crystal, space group, case, theory, remark, result, experiment
Ba2UAu2S5, C2/m, -, PET-OMat-S+D3(BJ) (machine-learned potential), -, volume 24 Å³/atom, -
Mg4K2Cs2Sb3As, I4mm, -, HISS, -, C13 11.75 GPa; C33 21.36 GPa; C44 8.33 GPa; Hill-averaged Poisson ratio 0.233; longitudinal wave speed cL in a polycrystal 3.182 km/s; transverse acoustic velocity vT in polycrystalline form 1.878 km/s, -
Pd2Si, P-62m, (11-20) in-plane biaxial strain of -3%, DFT-HSE06, -, calculated VBM–CBM gap 0.0 eV, "unstrained Pd2Si (P-62m): band gap 0 eV (a metal, no gap)"
ZnLi2SiS2Te2, C2, -, HSE06+BSE, -, median photon energy hν for optical transitions 5.352 eV, -
Al2Cr3MoC2, P3m1, -, DFT-HSE06, -, softest optical mode frequency at q = 0 (negative if unstable) 100.5 cm⁻¹, -
GeH3Cl, Cmc2_1, -, HSE06+BSE, -, binding energy of the first direct exciton 1.614 eV; lowest bright exciton energy 4.661 eV; refractive index n at 589 nm with electron-hole interaction 1.831, -
V2Ti2C3, R3m, -, DFT-r2SCAN, -, ΔHf -0.7 eV/atom, -
Ti2HfC2, P3m1, -, r2SCAN-L, doubtful: it includes the strain energy of another functional's geometry, ΔHf -0.8 eV/atom, -
Ga3InPSb3, Amm2, -, DFT-HSE06, -, photon energy at which the absorption coefficient reaches 10 μm⁻¹ 1.915 eV; R(589 nm) 39.51 %; index of refraction at 589 nm 4.226; index of refraction at 193 nm 1.127; optical constant k at λ = 193 nm 2.621, -
W2TaGe, Ama2, -, DFT-PBEsol, -, electronic DOS in a window of about ±0.2 eV centered on the Fermi energy 0.415 states/eV per atom, -
CaS2C2O6H6, R-3, -, rev-vdW-DF2, -, ρ 1.649 g/cm^3; mean nearest-neighbor separation 1.345 Å; lattice parameter a 5.406 Å; lattice parameter c 27.47 Å; average H-site bond length (first coordination sphere) 1.097 Å, -
Pt3Pd3V2, Pmmm, -, DFT-HSE06, -, volume 15 Å³/atom, -
RuV5, P4/mmm, -, SevenNet-0 (machine-learned potential), -, softest optical mode frequency at q = 0 (negative if unstable) 71.38 cm⁻¹, -
VAu3SSe3, R3m, -, DFT-r2SCAN, -, C13 26.96 GPa; C33 54.52 GPa; C44 17.55 GPa; Hill-averaged Poisson ratio 0.311; longitudinal wave speed cL in a polycrystal 2.790 km/s; transverse acoustic velocity vT in polycrystalline form 1.462 km/s, -
Au4Li4Ge, I4/mmm, -, DFT-PBEsol, -, calculated VBM–CBM gap 0.0 eV, -
Ba2TlKBr6, R3, -, DFT-r2SCAN, -, median photon energy hν for optical transitions 8.226 eV, -
Na3Ba3As2Bi, P-62m, -, DFT-r2SCAN, -, CBM effective mass 0.21 mₑ, -
ZnLiRu2Sc8, I4/mmm, -, PET-OMat-S (machine-learned potential), -, Hill shear modulus 35.70 GPa; Hill Young's modulus EH 91.11 GPa; C11 118.2 GPa; C12 52.17 GPa; C13 48.61 GPa; C33 84.89 GPa, -
SnLa3Mg2, Cmmm, +2.4% [010] uniaxial strain, DFT-r2SCAN, -, volume 31 Å³/atom, -
C9H9ClN2O2, P-1, (001) in-plane biaxial strain of +1.6%, optB88-vdW, -, calculated min. direct gap 2.499 eV, -
CuPd, R-3m, -, DFT-PBEsol, -, ΔHf -0.1 eV/atom, CuPd (Pm-3m): formation enthalpy -25.3 kJ/mol
Ge2H6O2S, Cmcm, -, r2SCAN+D3(BJ), doubtful: two programs disagree under rVV10, volume 14 Å³/atom, -
Mg2Y6N, Fm-3m, -, DFT-r2SCAN, -, electronic DOS in a window of about ±0.2 eV centered on the Fermi energy 0.786 states/eV per atom; Hill shear modulus 37.55 GPa; Hill Young's modulus EH 91.09 GPa; C11 87.65 GPa; C12 35.52 GPa; C44 47.96 GPa, -
ThSeF2, Pmmn, in the ThSF2 lattice, mTASK, -, harmonic mean of the directional hole effective masses 0.502 mₑ, -
3R-MoS2, -, shear strain of +4.5% between the [1-100] and [0001] directions, DFT (LDA), -, harmonic mean of the directional hole effective masses 0.655 mₑ; E_strained − E_unstrained 3.260 meV/atom; shear stress 1.443 GPa, "unstrained MoS2 (2H, P63/mmc): hole mass 0.8 m_e (in the basal plane, 20 K, ARPES)"
C4H3N3, Pc, -, r2SCAN+D3(BJ)-ATM, -, volume 10 Å³/atom, "volume 10.74 Å³/atom (158 K, diffraction)"
SnZrHfTe6, P3m1, (11-20) in-plane biaxial strain of -0.8%, rev-vdW-DF2, -, calculated VBM–CBM gap 0.0 eV, -
MoP2, C2/m, "+2.4% [001] uniaxial strain, lateral dimensions fixed", PET-OMat-S (machine-learned potential), -, E_strained − E_unstrained 8.424 meV/atom; σ_uniaxial (tensile > 0) 7.329 GPa, -
C14H14N4O4, P-1, -, r2SCAN+D3(BJ), -, volume 9 Å³/atom, "volume 9.93 Å³/atom (298 K, diffraction)"
Al6Te2Se3S, P3m1, "(0001) in-plane biaxial strain of +2%, no out-of-plane cell relaxation", PET-OMAD-S+D3(BJ) (machine-learned potential), -, E_strained − E_unstrained 6.606 meV/atom; mean in-plane stress σ∥ (positive = tensile) 2.034 GPa, -
Sn4ZnCo2, R-3m, -, DFT-PBEsol, -, ΔHf -0.1 eV/atom, -
MgB2O4, I4/m, -, DFT-PBEsol, -, ΔHf -2.5 eV/atom, -